DFT results

WMoSi4 [P21/m], neutral W vacancy, 24-atom cell, from the pure elements by r²SCAN -> E$_f$ 3.49 eV
monoclinic HfTi$_2$VO$_8$ [P2/m], neutral Li at an interstitial site (Li$_\text{i}$), pure-element reservoirs, 24-atom supercell by WC (remark: doubtful: it includes the strain energy of another functional's geometry) -> E$_f$ -2.16 eV
niobium carbide, (0001)-cut slab, film thickness ~9 Å by WC -> WF 3.39 eV
rhombohedral Co$_5$Pd [R32], Ni substitutional on Co (Ni$_\text{Co}$) (next to 9 Co and 3 Pd), site fraction 1/20 by SevenNet-l3i5 (machine-learned potential) -> substitution energy -0.45 eV
orthorhombic TlBiCl$_4$ [Cmmm] by PBEsol -> calculated band gap E$_g$ 1.47 eV
2H-copper scandium oxide, (11-20) surface, 4.8 Å thick film by PBEsol -> ionisation energy 4.20 eV
hexagonal molybdenum ditelluride, Fe substitutional on Mo (Fe$_\text{Mo}$), doped at 1 in 8, biaxially strained by +2% in the (0001) plane by rev-vdW-DF2 -> a 3.604 Å, c-axis lattice parameter 13.78 Å, ⟨d$_{NN}$⟩ (dopant site, 6-fold coordination) 2.643 Å, atomic volume change ΔΩ/Ω$_0$ -0.858 %
silicon, two-dimensional structure by PBEsol -> average nearest-neighbor distance ⟨d$_{NN}$⟩ 2.243 Å, thickness t measured between outermost atomic centres 0.000 Å, Si–neighbour distance averaged over the 3 closest atoms 2.243 Å
trigonal TaCrN$_2$ [P3m1] by optB86b-vdW -> N(E) within ~0.4 eV of E$_F$ 0.562 states/eV per atom, electron spin polarization in an energy window around E$_F$ 4.18 %, maximum atom-resolved spin moment 1.724 μ_B
Cs2PdHgI6 [I4/mmm] by HSE06@PBE -> calculated band gap E$_g$ 1.59 eV
hexagonal TaNbN$_2$ [P-6m2], (11-20) surface, 4.4 Å thick film by r2SCAN+SOC -> N(E) within ~0.2 eV of E$_F$ 0.601 states/eV per atom
trigonal MgZnSe$_2$ [P3m1] by PBE -> calculated band gap E$_g$ 1.69 eV
BaMnCoAs2 [I-4m2], (100) surface, 6.0 Å film by PBE -> WF 3.11 eV
α-quartz silica [P3$_1$21] by PET-OMat-S (machine-learned potential) -> cell volume per atom 13.3 Å^3/atom; vs experiment: volume 12.56 Å³/atom (diffraction)
CoNiGeSi [P21/m] by PBEsol -> cell volume per atom 12.3 Å^3/atom
rhombohedral InAlO$_3$ [R3m], (11-20) surface, 8.1 Å thick film by PBEsol -> EA 4.96 eV
orthorhombic TaW$_2$MoSe$_8$ [Pmm2], neutral vacancy on the W sublattice (V$_\text{W}$) (site 2 of 2), pure-element reservoirs, 24-atom supercell by PBE+D3(BJ) -> E$_f$ 4.85 eV
pyrite-type platinum diantimonide [Pa-3], (111) surface, 3.7 Å thick film by r²SCAN (remark: doubtful: it includes the strain energy of another functional's geometry) -> surface energy 0.64 J/m^2
C40 niobium disilicide, (0001) surface, 4.4 Å thick film by PBEsol -> WF 4.40 eV; vs experiment: NbSi2 (P6222): work function 4.18 eV (298 K)
triclinic HfZrBr$_7$Cl [P1] by rVV10 (remark: doubtful: it includes the strain energy of another functional's geometry) -> ΔH$_f$ -1.74 eV/atom
trigonal K$_3$B$_2$Nb$_3$O$_{12}$ [P31m], Ba substitutional on K (Ba$_\text{K}$), site fraction 1/6 by PBEsol (remark: doubtful: two programs disagree under PBEsol) -> substitution energy -2.00 eV
Na2PdI2Br4 [I4/mmm] by PET-MAD-S 1.6 (machine-learned potential) -> max. Γ phonon freq. (computed cell) 250.5 cm-1
TiGa3, (100) film, about 8 Å thick, with Si for the outermost Ga by LDA -> calculated band gap E$_g$ 0.00 eV
TiNbN2 [P-6m2] by PBEsol -> bulk modulus 304 GPa